First-principles data

Compound; Space group; System; Functional; Remark; net magnetization [μB/atom]; experiment
monoclinic MnFeCo3PtNi2; P2/m; +1.2% (001) biaxial strain; DFT-PBEsol; -; 1.49; -
orthorhombic MgVO3 (magnesium vanadium oxide); Cmcm; +2.4% (100) biaxial strain; DFT (r2SCAN); -; 0.20; -
cubic MnCo intermetallic; Pm-3m; ε_[001] = +1.5%, uniaxial; PBEsol+SOC; -; 2.00; -
orthorhombic Fe2PdNi5 intermetallic; Pbam; -; DFT (r2SCAN); -; 1.26; -
trigonal Mn6CAs2; P-31m; under an applied pressure of 10 GPa; HSE03; -; 2.12; -
monoclinic Ni3Co7 intermetallic; C2/m; with the lattice vectors of Ni3Cu7; DFT-PBEsol; -; 1.37; -
Mg4VO5; I4/m; spins up-up-down; hybrid DFT (HSE06); -; 0.10; -
VSe2; R3m; at 0.5 GPa; DFT (r2SCAN); -; 0.33; -
monoclinic FeCo3B4 (iron cobalt boride); Pm; ε_[010] = -2.25%, uniaxial; DFT (r2SCAN); -; 0.13; -
trigonal SrInVF6 (strontium indium vanadium fluoride); P312; -; DFT-PBEsol; -; 0.22; -
TaCo2; Fd-3m; spins ferromagnetic; WC; -; 0.21; -
orthorhombic CsUTiTe5 (cesium uranium titanium telluride); Pmma; +2.4% (001) biaxial strain, out-of-plane dimension fixed; DFT (r2SCAN); -; 0.26; -
NpSi3; P4/mmm; +0.8% biaxial strain in the (001) plane; DFT (r2SCAN); -; 0.00; -
tetragonal UCuP2 (uranium copper phosphide); I4/mmm; +4.5% (001) biaxial strain, out-of-plane dimension fixed; hybrid DFT (HSE06); -; 0.52; unstrained UCuP2 (I4/mmm): saturation moment per atom 0.245 μB (single crystal, magnetisation)
monoclinic TaNbVWTe8; Cm; +1.5% (100) biaxial strain; DFT (LDA); doubtful; 0.12; -
monoclinic Co2Ru4Ni6Cu3 intermetallic; C2/m; ε_[010] = -2.25%, uniaxial; N12; -; 0.12; -
orthorhombic Sr4TiCoO8 (strontium titanium cobalt oxide); Cmmm; -; SOGGA11; -; 0.07; -
Fe2In3; P-3m1; -; DFT (r2SCAN); -; 0.97; -
rhombohedral Ba3NiO4 (barium nickel oxide); R-3c; +1% (0001) biaxial strain, out-of-plane dimension fixed; vdW-DF; -; 0.25; -
monoclinic CoCu2 intermetallic; P21/m; -; DFT (r2SCAN); not the ground state; 0.01; -
triclinic CuAs2O6; P-1; -; r2SCAN+D3(BJ); -; 0.11; -
trigonal LiCrTe2 (lithium chromium telluride); P-3m1; uud state; LDA+U; -; 0.25; -
tetragonal Y2Mn3CoSi4 (yttrium manganese cobalt silicide); P-4m2; -; DFT (LDA); -; 0.44; -
trigonal VZr3S7Se; P3m1; -; TM; -; 0.09; -